Simulation summary

crystal; space group; method; volume [Å³/atom]; measured
Mn-Fe-Co-Sn compound MnFeCo4Sn2; P4/mmm; DFT-r2SCAN; 13.2; -
SbAs7; P1; DFT-r2SCAN; 25.5; -
LiNb2O4; Pnnm; DFT-PBE; 11.5; -
vanadium oxide (V5O11); C2; DFT-r2SCAN; 12.8; -
praseodymium iron cobalt silicide (Pr2Fe3Co6Si9); I4/mmm; DFT-r2SCAN; 12.8; -
K2UTcO6; P-1; DFT-r2SCAN; 16.0; -
lutetium hafnium oxide (Lu2HfO5); P-1; DFT-r2SCAN; 12.9; -
Rb5K2Te3; Cmcm; r2SCAN+rVV10; 52.1; -
Ca-Au compound Ca5Au3; I4/mcm; DFT-r2SCAN; 27.7; volume 27.83 Å³/atom (diffraction)
cubic rubidium selenide; -; DFT-PBE; 44.6; volume 42.97 Å³/atom (diffraction)
CaCrO2; P2/c; DFT-PBE; 12.9; -
Mo2I3Cl3; Cc; DFT-r2SCAN; 32.0; -
strontium lutetium copper selenide (SrLuCuSe3); Cmcm; DFT-r2SCAN; 23.8; -
Rh-Zn compound RhZn; Pm-3m; DFT-PBE; 13.8; -
Pd-Tl-Pb compound PdTl5Pb2; I4/m; DFT-r2SCAN; 28.4; -
B2 MgAg; Pm-3m; DFT-PBE; 18.6; volume 17.64 Å³/atom (diffraction)
AgCNO; Cmcm; optB86b-vdW; 15.2; -
CrSeI; P6_3mc; r2SCAN+rVV10; 25.9; -
eitelite Na2Mg(CO3)2; -; DFT-HSE06; 10.5; volume 10.54 Å³/atom (diffraction)
magnesium manganese hydride (Mg2MnH7); P4_2nm; DFT-r2SCAN; 7.3; -
europium hydroxide; P2_1/m; r2SCAN+rVV10; 9.2; -
Sr7S2Br10; Pm; DFT-r2SCAN; 30.7; -
lithium iron oxide (Li2Fe4O7); P2_1; r2SCAN+U; 12.4; -
barium amide; C2/m; DFT-r2SCAN; 13.2; -
rubidium niobium selenide (Rb3NbSe4); I-43m; DFT-PBE; 37.8; -
potassium cobalt oxide (KCoO2); I-42d; DFT-PBE; 15.1; KCoO2 (P4/nmm): volume 14.36 Å³/atom (diffraction)
CaEu2(PO4)2; R-3m; DFT-r2SCAN; 12.3; -
Ca-La-Co-Bi compound Ca3La3CoBi2; P-62m; DFT-r2SCAN; 31.1; -
vanadium chromium silicide (VCr2Si6); I4/mmm; DFT-r2SCAN; 11.9; -
potassium rhodium germanide (KRh2Ge2); I4/mmm; DFT-r2SCAN; 20.4; -
Pr-Zn compound Pr2Zn17; R-3m; DFT-PBE; 16.6; volume 16.58 Å³/atom (diffraction)
magnesium beryllium oxide (MgBe2O3); Pca2_1; DFT-r2SCAN; 8.1; -